Calculated properties

[DD-r²SCANH with spin-orbit coupling] ZnInAsTe (Pmn21): calculated electronic band gap = 1.2 eV
[an estimate of Ce³⁺'s light (r²SCAN+U ΔSCF and a learned potential's force constants)] NaBa₃TaO₆ (sodium barium tantalum oxide) (R-3c): estimated ΔE_Stokes(Ce³⁺) = 0.37 eV, estimated FWHM of each of the two Ce³⁺ emission bands at 300 K = 244 meV
[r²SCAN+rVV10] CsPtCuC4 (Cmme): mean atomic volume = 19 Å3/atom
[r²SCAN] Sr29La2O32 (Cmmm), element: He: average binding energy of interstitial He = -0.18 eV, ΔV/V0 on He insertion = 0.1 %
[r²SCAN+rVV10] MnIn₂₃As₈Se₂₃Br (Cm): bulk modulus B0 = 33 GPa
[r²SCAN] PbZnO2 (Pnnm), (100) surface: surface energy σ = 0.6 J/m^2
[r²SCAN+rVV10] BaLuGaSe₄ (barium lutetium gallium selenide) (Pnma): mean atomic volume = 31 Å3/atom
[r²SCAN] Cs₃TlGa₄Te₈ (cesium thallium gallium telluride) (P2): magnetization M = 0.0 μ_B/atom
[r²SCAN] intermetallic Ni₄CuGa₃ (Im-3m): calculated density = 9.07 g cm⁻³, decomposition energy (negative if stable) = 36 meV/atom, cohesion energy = 4.16 eV/atom, DOS at the Fermi level = 0.53 per eV per atom
[HSE06 with spin-orbit coupling where it matters, over all directions] ordered Ga₁.₅Al₀.₅O₃ (P2₁/m), carriers: electrons: electron effective mass = 0.32 m0
[r²SCANh] CuMg₂₃Cd₇InO₃₂ (P1): calculated electronic band gap = 1.5 eV
[r²SCAN] CsHf₃N₄ (cesium hafnium nitride) (P-6m2): mean atomic volume = 14 Å3/atom
[r²SCAN+rVV10] Ca₃TeSe₂ (P6₃/mmc): calculated density = 4.04 g cm⁻³, decomposition energy (negative if stable) = 26 meV/atom, cohesion energy = 4.60 eV/atom
[r²SCAN] Fe2Al3Si (Fd-3m): E_form of the lowest-energy stoichiometric antisite pair = 0.98 eV
[PBEsol] RuSi (ruthenium silicide) (Pnma), (010) face: surface energy σ = 2.4 J/m^2
[r²SCAN] CuAlSi2As4 (I-4), (100) surface: surface energy σ = 0.9 J/m^2
[r²SCAN+rVV10] KNaBi₂Te₄ (potassium sodium bismuth telluride) (R-3m): mean atomic volume = 34 Å3/atom
[HSE06] Cu₂ThI₆ (copper thorium iodide) (C2/m): calculated Eg^dir = 3.22 eV, calculated band-gap energy (incl. SOC) = 2.97 eV
[PBEsol] Zr₂ON₂(310) surface (C2/c): surface energy σ = 1.6 J/m^2
[r²SCAN] intermetallic Mg₂RhCu₃ (P6₃/mmc): mean atomic volume = 14 Å3/atom
[r²SCAN+D4] ZnHPTeO6 (P21), (10-1) surface: surface energy σ = 0.4 J/m^2
[RPBE] intermetallic Pt₂PbBi(11-20) surface (P-6m2): DFT-RPBE adsorption energy E_ads of O = 1.68 eV, RPBE Ead(OOH) = 3.91 eV, E_ads(O) − E_ads(OOH) (RPBE) = -2.23 eV
[r²SCAN] Ag₇Se₂S₂ (Cm): mean atomic volume = 21 Å3/atom
[r²SCAN] LiTaIr2 (Fm-3m): mean atomic volume = 14 Å3/atom